First-principles data

| compound | symmetry | system | method | remark | result | experiment |
|---|---|---|---|---|---|---|
| ordered Al0.25Ga0.75P | P-43m | - | DFT (PBE) | without LO-TO splitting | highest-frequency Γ mode without LO–TO splitting 420 cm^-1 | - |
| HfSi3C4 | P3m1 | - | MACE-MPA-0 (machine-learned potential) | - | E_f -0.08 eV atom⁻¹ | - |
| MgGeN2 | P3m1 | - | PW91+SOC | doubtful: the gap is so narrow that the bands may be inverted | electron effective mass m* 0.12 m0 | - |
| InAlO3 | Cm | - | HSE06@PBE | - | calculated minimum direct band gap 3.794 eV | - |
| ordered CoGe0.4Si0.6 | C2/m | +0.75% (001) biaxial strain | MACE-MPA-0 (machine-learned potential) | - | E_strain 0.743 meV atom⁻¹; average in-plane stress (σxx + σyy)/2 (tensile > 0) 1.383 GPa | - |
| ordered Ge0.375Si0.625 | Amm2 | - | GFN1-xTB (tight binding) | - | lowest optical phonon frequency at Γ (imaginary shown as negative) 58.13 cm^-1 | - |
| Pt7Ni | P2/m | +1% (001) biaxial strain | MEAM (force field) | - | volume per atom 14.7 Å³ per atom | - |
| ordered Sn1.5Ge1.5N4 | P-6 | (0001) plane strained biaxially by +3%, remaining dimensions unchanged | PET-MAD-S 1.6 (machine-learned potential) | - | E_strain 23.15 meV atom⁻¹; average in-plane stress (σxx + σyy)/2 (tensile > 0) 8.575 GPa | - |
| ordered Ta0.5Nb0.5N | P-6m2 | -3.6% (0001) biaxial strain | DFT (PBE) | - | average DOS within approximately ±0.2 eV of the Fermi level 0.054 states/eV per atom; E_strain 72.75 meV atom⁻¹; average in-plane stress (σxx + σyy)/2 (tensile > 0) -31.06 GPa | - |
| wurtzite AlAs | - | - | DFT (PBE) | doubtful | volume per atom 23.6 Å³ per atom | AlAs (F-43m): volume = 22.67 Å³/atom (diffraction) |
| Cr4GaInC2 | P-6m2 | on the lattice of Cr4GaAlC2 | DFT-LDA | - | average DOS within approximately ±0.2 eV of the Fermi level 0.750 states/eV per atom | - |
| cuprite (Cu2O) | - | +2.4% (110) biaxial strain | PBEsol+D3(BJ) | - | lowest optical phonon frequency at Γ (imaginary shown as negative) 51.36 cm^-1 | - |
| B2 CoTi | Pm-3m | - | r2SCAN meta-GGA | - | K0 160 GPa | bulk modulus = 154 GPa |
| ordered In0.5Ga0.375Al0.125N | Pm | - | DFT-LDA | - | electron effective mass m* 0.07 m0 | - |
| ordered Ga0.4Al0.6 | C2/m | - | DFT (PBE) | - | a 9.496 angstrom; lattice constant b 2.945 angstrom; c-axis length 7.135 angstrom; D_calc 4.247 g/cc; mean nearest-neighbour distance 2.859 angstrom; conventional unit-cell parameter β 120.3 ° | - |
| Ag | Fm-3m | - | DFT (PBE) | - | K0 93 GPa | bulk modulus = 100 GPa (fcc) |
| Hf2ZrMoO8 | Amm2 | - | DFT (PBE) | - | orientationally averaged effective hole mass (harmonic average) 1.725 m0; largest single-site spin moment (m_max) 1.698 μB | - |
| HfSn2PtSe8 | C2/m | - | rSCAN | doubtful: it includes the strain energy of another functional's geometry | E_f -0.66 eV atom⁻¹ | - |
| P2Se5 | Fdd2 | -2.4% (100) biaxial strain | DFT (PBEsol) | - | a 10.21 angstrom; lattice constant b 21.92 angstrom; c-axis length 6.718 angstrom; D_calc 4.038 g/cc; mean nearest-neighbour distance 2.177 angstrom; minimum distance from Se to its nearest neighbors 2.093 angstrom | - |
| ordered InP0.375As0.25Sb0.375 | Pm | +3% (100) biaxial strain | DFT (PBEsol) | - | average in-plane stress (σxx + σyy)/2 (tensile > 0) 2.857 GPa | - |
| AgInS2 | P3m1 | - | DFT-LDA | - | E_f -0.45 eV atom⁻¹ | - |
| B2 ZrRu | Pm-3m | +2.4% biaxial strain in the (001) plane | DFT (PBE) | - | average DOS within approximately ±0.2 eV of the Fermi level 0.362 states/eV per atom; Fermi velocity averaged over the Fermi surface 5.805 10⁵ m/s; E_strain 23.60 meV atom⁻¹; average in-plane stress (σxx + σyy)/2 (tensile > 0) 8.610 GPa | - |
| CaZn2 | P6/mmm | -1% biaxial strain in the (0001) plane | r2SCAN meta-GGA | - | calculated E_gap 0.00 eV | - |
| ZrMoN2 | P-3m1 | uniaxially strained by -1% along [0001] | DFT (PBEsol) | - | a 2.946 angstrom; c-axis length 5.752 angstrom; D_calc 8.266 g/cc; mean nearest-neighbour distance 2.202 angstrom; minimum distance from Zr to its nearest neighbors 2.280 angstrom; longest center-to-vertex distance in the Zr coordination polyhedron 2.280 angstrom | - |